Computed values

r2SCAN+rVV10 run on Sr2H2BrI (P4mm), neutral Br interstitial, 24-atom cell, from the pure elements (remark: doubtful: it includes the strain energy of another functional's geometry) finished: energy of formation = 0.14 eV
DFT-PBEsol run on L12 FePd3 (Pm-3m) finished: density of states N(E) averaged over approximately E_F ± 0.4 eV = 1.046 states/eV per atom, spin polarization near the Fermi level = -51.50 %, maximum site-projected spin moment = 3.298 μ_B [measured: ordered moment = 2.73 μB (AuCu3 type, for Fe, literature value, atomic order possibly incomplete)]
DFT (LDA) run on hexagonal Y3IrPd2Al3 (10-10) (P-62m), 18.1 Å thick film finished: density of states N(E) averaged over approximately E_F ± 0.2 eV = 0.644 states/eV per atom
DFT-HSE06 run on trigonal AlGeP (11-20) (P3m1), 9.8 Å thick film finished: calculated E_g = 0.85 eV
HISS run on rhombohedral Sc4PdCu2Ga (10-10) (R-3m), 6.6 Å thick film finished: calculated E_g = 0.00 eV
DFT-r2SCAN run on Nb5Te (C2/m) finished: density of states N(E) averaged over approximately E_F ± 0.4 eV = 0.710 states/eV per atom
DFT (LDA) run on monoclinic SrAl4O7 (C2/c), Hf substituting for Al (Hf_Al) (site 2 of 2), 1/8 substitution (remark: doubtful: it includes the strain energy of another functional's geometry) finished: energy of substitution = 1.81 eV
DFT-r2SCAN run on orthorhombic Ga2STe2 (Imm2), neutral interstitial S (S_i), supercell of 35 atoms finished: maximum atomic displacement in the host lattice = 0.995 Å
DFT-PBEsol run on cubic Ag2AuIn (Fm-3m) (remark: doubtful) finished: real refractive index (589 nm) = 1.472
r2SCAN+rVV10 run on monoclinic ZnCN2 (C2), Se substituting for N (Se_N), 1/16 substitution finished: calculated largest gap near E_F = 1.252 eV, calculated occupied-unoccupied gap = 1.252 eV [measured: undoped ZnCN2 (I-42d): band gap = 4.32 eV (indirect gap)]
PET-MAD-S 1.6+D3(BJ) (machine-learned potential) run on In8As2PSb5 (Cm) finished: polycrystalline longitudinal elastic wave velocity v_l = 3.735 km s⁻¹, transverse wave speed c_T in a polycrystalline solid = 1.960 km s⁻¹, elastic Debye temperature θ_D = 206.7 K
DFT-HSE06 run on Zr2V2Cu3AgGa8 (Fmm2) (remark: doubtful: the cells may be in different spin or electronic states, so their differences needn't come from the stated change) finished: density of states N(E) averaged over approximately E_F ± 0.4 eV = 0.410 states/eV per atom, mixing energy relative to ZrVCu2Ga4 and ZrVAg2Ga4 in the P4mm structure = 34.57 meV per atom
MS0 run on CaMgGa2Al (I-4m2) (remark: doubtful: it includes the strain energy of another functional's geometry) finished: E_f = -0.37 eV per atom
DFT-r2SCAN run on RhAsTe, (001)-cut slab, thickness ~12 Å, Sb replacing the outermost As atoms finished: E_vac − E_CBM = 4.61 eV
rMS-RPBEl run on Mg3Pd4In2 (P-3m1), Ga substituting for In, 1 in 8 finished: density of states N(E) averaged over approximately E_F ± 0.4 eV = 0.369 states/eV per atom
DFT-r2SCAN run on TiNbWRu (Pmmm), neutral Ru vacancy, 32-atom cell finished: density of states N(E) averaged over approximately E_F ± 0.4 eV = 0.710 states/eV per atom